Calculated properties

formula & symmetry & system & functional & remark & result & observed \\
\hline
ordered BaI0.25Cl1.75 & Pm & neutral Cl monovacancy (VCl) (site 6 of 7), 24-atom supercell, elemental reference states & r2SCAN+D4 & doubtful: it includes the strain energy of another functional's geometry & defect formation energy 4.6 eV & - \\
scheelite-type lead molybdate (0 0 1) surface & - & 12.3 Å thick film & r2SCAN+rVV10 & - & electron affinity 4.4 eV & - \\
TlAg & Pm-3m & - & r2SCAN+D3(BJ) & - & volume 22 Å³ per atom & - \\
siderite (iron carbonate) & - & - & PBE & - & volume 10 Å³ per atom & volume 9.77 Å³/atom (diffraction) \\
FeRh & - & (110) film, about 10 Å thick, with Zr for the outermost Fe & LDA & - & work function 3.8 eV & - \\
MgHg2 (0 0 1) surface & C2/m & 6.8 Å thick film & r2SCAN & - & work function 4.0 eV & - \\
TiMo3N4 & P63/mmc & neutral N monovacancy (VN) (next to 6 Mo), simulation box of 32 atoms & PBEsol & - & mean outward shift of the defect site's first shell of neighbours 0.035 Å; largest shift of a host atom 0.037 Å & - \\
SnPt2S3Se3 & - & neutral S monovacancy (VS) (site 3 of 3) in a sheet, 27-atom supercell, elemental reference states & PBEsol & - & defect formation energy 2.2 eV & - \\